First-principles data

Formula	Space group	System	Functional	Remark	Highest phonon wavenumber at q = 0 (without LO–TO splitting) [cm⁻¹]	lab value
Fe3Co2Mn7	P-4m2, tetragonal	-	MACE-MPA-0 (machine-learned potential)	without LO-TO splitting	203	-
Sc5InN6	C2/m	-	PBEsol	without LO-TO splitting	620	-
CdMgCl4	I-4, tetragonal	-	MACE-MPA-0 (machine-learned potential)	doubtful: it relaxed to a cell whose proportions differ from the given one's by over 8%; without LO-TO splitting	312	-
Ta3WHfC5	Imm2	-	PET-MAD-S 1.6 (machine-learned potential)	without LO-TO splitting	633	-
Ga2AlAs3	Imm2, orthorhombic	+1.5% biaxial strain in the (001) plane	GFN1-xTB (tight binding)	without LO-TO splitting	314	-
AlBN2	R3m, rhombohedral	-	r2SCAN	without LO-TO splitting	1025	-
cubic diamond (C)	-	+1.2% biaxial strain in the (001) plane	vdW-DF-cx	without LO-TO splitting	1278	unstrained C (diamond, Fd-3m): highest zone-centre phonon 1332 cm⁻¹ (single crystal, Raman)
Ga2SeS	-	sheet, +4% biaxial strain in its plane	CHGNet 0.3.0 (machine-learned potential)	without LO-TO splitting	197	-
SnPbGe2	Pmm2, orthorhombic	-	PBEsol	without LO-TO splitting	220	-
Ga4As	P-43m	-	rev-vdW-DF2	without LO-TO splitting	239	-
CoTe2	-	free-standing 2D crystal	PBEsol	without LO-TO splitting	209	-
cubic TiC	-	+1.5% biaxial strain in the (001) plane	LAK	without LO-TO splitting	551	-
zinc-blende GaP	F-43m	-	PBE	without LO-TO splitting	345	highest zone-centre phonon 367.3 cm⁻¹ (zinc blende, 300 K, Raman scattering)
SiGe9	Imm2, orthorhombic	-	PBE	without LO-TO splitting	369	-
Mg3SnO4	Cmmm	-	MACE-MPA-0 (machine-learned potential)	without LO-TO splitting	541	-
CsTlPtCl3Br3	R3m, rhombohedral	-	PBE	without LO-TO splitting	300	-
cubic Co3O4	-	+4.5% biaxial strain in the (001) plane	CHGNet 0.3.0 (machine-learned potential)	without LO-TO splitting	385	unstrained Co3O4 (cubic spinel, Fd-3m): highest zone-centre phonon 688 cm⁻¹ (powder, Raman spectroscopy)
wurtzite ZnS	P63mc	-0.75% biaxial strain in the (10-10) plane	PBEsol	without LO-TO splitting	342	unstrained ZnS (F-43m): highest zone-centre phonon 277 cm⁻¹ (Raman scattering at room temperature)
Sr2N	R-3m, rhombohedral	+2.4% uniaxial strain along [0001], other dimensions held	PET-OMAD-S (machine-learned potential)	without LO-TO splitting	347	-
Th2BiN2	I4/mmm, tetragonal	-	r2SCAN	without LO-TO splitting	547	-
Mg2Pb	Fm-3m	-1% uniaxial strain along [110]	PET-OMat-S (machine-learned potential)	without LO-TO splitting	199	-
LiSbOS	R3m, rhombohedral	-	SevenNet-l3i5 (machine-learned potential)	without LO-TO splitting	316	-
In2AsSb	P-4m2, tetragonal	-	PBE+D3	without LO-TO splitting	201	-
Li6S2ClI	P4/mmm, tetragonal	-	PBE+D3(BJ)	without LO-TO splitting	655	-
Mo2TiNbN4	Pmmm, orthorhombic	-	MACE-MPA-0 (machine-learned potential)	without LO-TO splitting	434	-
Ba2SnTiO6	I4/mmm	on the lattice of Pb2SnTiO6	PBEsol	without LO-TO splitting	785	-
inverse perovskite Ca3SnO	-	+6.75% shear strain between [001] and [110]	r2SCAN	without LO-TO splitting	310	-
Li2TlAl	Fm-3m, cubic	-	PBE	without LO-TO splitting	311	-
MgSn2SSe2	P-3m1, trigonal	-	r2SCAN	without LO-TO splitting	255	-
HgZnTe2	P3m1, trigonal	-	PET-OMAD-S (machine-learned potential)	without LO-TO splitting	171	-
Ge3Si	P-6m2, hexagonal	+2% uniaxial strain along [0001]	LDA	without LO-TO splitting	448	-
Zn2SeTe	P3m1, trigonal	-1% biaxial strain in the (11-20) plane	PET-MAD-S 1.6 (machine-learned potential)	without LO-TO splitting	212	-